{"formula": "HfO2", "sg": "P42/nmc", "case": "+1% biaxial strain in the (001) plane", "measured": "unstrained HfO2 (monoclinic, P21/c): smallest direct gap 5.61 eV (powder, 300 K, diffuse reflectance)", "xc": "HSE06@PBE", "calculated smallest direct gap [eV]": 6.418}
{"formula": "ordered In0.5Al0.5P0.25As0.75", "sg": "#160", "xc": "DFT-PBEsol", "density of states within about 0.2 eV of the Fermi level [states/eV per atom]": 0.454}
{"formula": "Na3LiAl4O8", "sg": "C2", "xc": "DFT-PBEsol", "formation energy [eV per atom]": -2.65}
{"formula": "VAsF", "sg": "#156", "xc": "PBE+D3(BJ)", "lattice constant a [Å]": 2.782, "lattice constant c [Å]": 18.97, "density [g/cm³]": 5.676, "mean distance to the nearest neighbour [Å]": 2.248}
{"formula": "1T-HfSe2", "sg": "P-3m1", "measured": "smallest direct gap 2.02 eV (1T, reflectivity)", "xc": "PBE+D3(BJ)", "calculated smallest direct gap [eV]": 1.383}
{"formula": "Pt6PdSi2", "sg": "#189", "xc": "DFT-PBEsol", "density [g/cm³]": 16.46, "mean distance to the nearest neighbour [Å]": 2.486, "lattice constant a [Å]": 6.630, "lattice constant c [Å]": 3.533, "mean distance from the Pd site to its 9 nearest neighbours [Å]": 2.623}
{"formula": "Sr2BiTaO6", "sg": "#38", "xc": "r2SCAN+rVV10", "formation energy [eV per atom]": -2.62}
{"formula": "ordered Sn0.5Si0.5O2", "sg": "#119", "xc": "DFT (LDA)", "static dielectric constant": 16.5}
{"formula": "VTaO4", "sg": "#36", "case": "in the unit cell of ScTaO4", "xc": "DFT-PBE", "largest spin moment on one atom [μB]": 1.773}
{"formula": "MgB2Br8", "sg": "#164", "xc": "PBE+D3(BJ)", "formation energy [eV per atom]": -0.76}
{"formula": "ilmenite-type lithium metaarsenate", "xc": "DFT-r2SCAN", "lowest optical phonon at the zone centre (negative if imaginary) [cm⁻¹]": 204.6, "mean electronic relative permittivity": 3.339, "long-wavelength refractive index (mean over directions)": 1.827, "birefringence (extraordinary less ordinary index)": -0.203}
{"formula": "ordered SrHf0.5Ti0.5O3", "sg": "#123", "case": "under biaxial strain of +1% in the (001) plane", "xc": "PET-OMAD-S (machine-learned potential)", "energy relative to the unstrained cell [meV/atom]": 2.926, "mean in-plane stress, positive in tension [GPa]": 3.610}